{"formula": "marcasite-type RuAs₂", "measured": "volume = 16.61 Å³/atom (diffraction)", "xc": "B3LYP", "volume [Å³/atom]": 17.5}
{"formula": "YAu₂", "sg": "I4/mmm", "xc": "RPBE", "volume [Å³/atom]": 21.9}
{"formula": "AlB2-type MnB₂", "sg": "P6/mmm", "measured": "volume = 7.93 Å³/atom (diffraction)", "xc": "PBEsol", "volume [Å³/atom]": 7.4}
{"formula": "La₃LuSe₆", "sg": "Pnnm", "measured": "volume = 26.68 Å³/atom (193 K, diffraction)", "xc": "r²SCAN+D3", "volume [Å³/atom]": 26.9}
{"formula": "FeSi-type RuGe", "xc": "B3LYP", "volume [Å³/atom]": 14.9}
{"formula": "hcp Tb", "sg": "P63/mmc", "measured": "volume = 31.97 Å³/atom (diffraction)", "xc": "HSEsol", "volume [Å³/atom]": 32.2}
{"formula": "L21 Ru₂VSi", "xc": "optB88-vdW", "volume [Å³/atom]": 13.1}
{"formula": "PbF2", "sg": "Fm-3m", "measured": "volume = 17.38 Å³/atom (diffraction)", "xc": "MS2", "volume [Å³/atom]": 17.1}
{"formula": "rock-salt NaF", "sg": "Fm-3m", "case": "on the r2SCAN structure", "measured": "volume = 12.49 Å³/atom (341 K, diffraction)", "xc": "AFQMC", "remark": "in a supercell of 8 atoms, carried to the infinite crystal by the RPA", "volume [Å³/atom]": 12.2}
{"formula": "inverse spinel NiFe₂O₄", "sg": "Imma", "xc": "r²SCAN+D3", "remark": "D3 may have made this false", "volume [Å³/atom]": 10.2}
{"formula": "KSb", "sg": "P2₁/c", "measured": "volume = 37.39 Å³/atom (diffraction)", "xc": "SCAN", "volume [Å³/atom]": 38.1}
{"formula": "ZrSe₃", "sg": "P2₁/m", "measured": "volume = 23.89 Å³/atom (diffraction)", "xc": "r²SCAN+D4", "volume [Å³/atom]": 24.4}
{"formula": "zinc-blende BP", "sg": "F-43m", "measured": "volume = 11.77 Å³/atom (diffraction)", "xc": "HSE06+D3", "volume [Å³/atom]": 11.3}
{"formula": "La₄FeSb₂S₁₀", "sg": "Pbcm", "measured": "volume = 22.43 Å³/atom (293 K, diffraction)", "xc": "revPBE+D3", "volume [Å³/atom]": 21.3}
{"formula": "YCu₂", "sg": "Imma", "measured": "volume = 18.07 Å³/atom (diffraction)", "xc": "PET-OMat (a learned potential that was trained on PBE), at its own relaxed structure and not DFT's", "volume [Å³/atom]": 17.9}
{"formula": "C14 ScFe2", "sg": "P63/mmc", "measured": "ScFe2 (Fd-3m): volume = 14.53 Å³/atom (diffraction)", "xc": "vdW-DF-cx", "volume [Å³/atom]": 13.4}